Simulation summary

Crystal & Space group & System & Method & Result & expt. \\
\hline
ZrRuSi & P-62m & +3% uniaxial strain along [11-20] & r2SCAN & lattice parameter a 6.705 angstrom; c 3.655 angstrom; crystal density 7.585 g/cm^3; average nearest-neighbor distance 2.576 angstrom; minimum first-shell coordination distance d_min of Zr 2.726 angstrom; longest Zr bond length in the first coordination shell 3.072 angstrom & unstrained ZrRuSi (Fe2P type, P-62m): a = 6.684, c = 3.672 Å (298 K) \\
AuAgSn4 & Imma & - & r2SCAN & lattice parameter a 8.999 angstrom; length of lattice vector b 13.40 angstrom; c 10.10 angstrom; crystal density 8.504 g/cm^3; average nearest-neighbor distance 2.873 angstrom; shortest interatomic distance involving Au 2.864 angstrom & - \\
Hf4ZrS6Se4 & P3m1 & at 2 GPa & HSE06+D3 & lattice parameter a 3.638 angstrom; c 29.25 angstrom; crystal density 6.505 g/cm^3; average nearest-neighbor distance 2.559 angstrom; minimum first-shell coordination distance d_min of Zr 2.533 angstrom; longest Zr bond length in the first coordination shell 2.662 angstrom & - \\
C12H6N2O2S & P2_1/c & at 6 GPa & HSE06+D3 & lattice parameter a 4.054 angstrom; length of lattice vector b 20.07 angstrom; c 10.38 angstrom; crystal density 1.990 g/cm^3; average nearest-neighbor distance 1.211 angstrom; minimum first-shell coordination distance d_min of H 1.076 angstrom & C12H6N2O2S (P21/c): a = 4.43 Å (single crystal, 120 K, single-crystal X-ray diffraction, on the paper's own axes) \\
Fe5CoPd2Ni2 & P4/mmm & +2% biaxial strain in the (001) plane & PBEsol & lattice parameter a 2.649 angstrom; c 17.02 angstrom; crystal density 9.288 g/cm^3; average nearest-neighbor distance 2.510 angstrom; minimum first-shell coordination distance d_min of Fe 2.417 angstrom; longest Fe bond length in the first coordination shell 2.649 angstrom & - \\
Ag2ZnSiO4 & Pc & +1.5% biaxial strain in the (010) plane & r2SCAN & lattice parameter a 5.556 angstrom; length of lattice vector b 5.332 angstrom; c 8.914 angstrom; crystal density 5.919 g/cm^3; average nearest-neighbor distance 1.859 angstrom; minimum first-shell coordination distance d_min of Ag 2.336 angstrom & Ag2ZnSiO4 (Pc): a = 5.42 Å (powder X-ray diffraction, on the paper's own axes) \\
In2Ga3P4Sb & Cm & -2.4% uniaxial strain along [010] & r2SCAN & lattice parameter a 13.43 angstrom; length of lattice vector b 3.978 angstrom; c 10.02 angstrom; crystal density 4.825 g/cm^3; average nearest-neighbor distance 2.421 angstrom; minimum first-shell coordination distance d_min of P 2.365 angstrom & - \\
ZnIr2Ge & Fm-3m & - & PBEsol & lattice parameter a 6.032 angstrom; crystal density 15.81 g/cm^3; average nearest-neighbor distance 2.612 angstrom & - \\
CsKMnCl4Br2 & I-4m2 & - & HSE06 & lattice parameter a 7.374 angstrom; c 10.22 angstrom; crystal density 3.160 g/cm^3; average nearest-neighbor distance 2.629 angstrom & - \\
Cu3Sn & P6_3/mmc & +1.2% biaxial strain in the (11-20) plane & r2SCAN & lattice parameter a 5.571 angstrom; c 4.293 angstrom; crystal density 9.033 g/cm^3; average nearest-neighbor distance 2.610 angstrom; minimum first-shell coordination distance d_min of Cu 2.566 angstrom; longest Cu bond length in the first coordination shell 2.993 angstrom & unstrained Cu3Sn (orthorhombic Cu3Ti type, Pmmn): density 8.9 g/cm³ \\
In5Ga3As5Sb3 & R3m & -1.2% biaxial strain in the (0001) plane & r2SCAN & lattice parameter a 4.278 angstrom; c 85.83 angstrom; crystal density 5.577 g/cm^3; average nearest-neighbor distance 2.599 angstrom; minimum first-shell coordination distance d_min of As 2.459 angstrom; longest As bond length in the first coordination shell 2.657 angstrom & - \\
Ir7Al3 & C2/m & +1% biaxial strain in the (010) plane & r2SCAN & lattice parameter a 13.57 angstrom; length of lattice vector b 4.055 angstrom; c 5.315 angstrom; crystal density 16.79 g/cm^3; average nearest-neighbor distance 2.523 angstrom; minimum first-shell coordination distance d_min of Ir 2.513 angstrom & - \\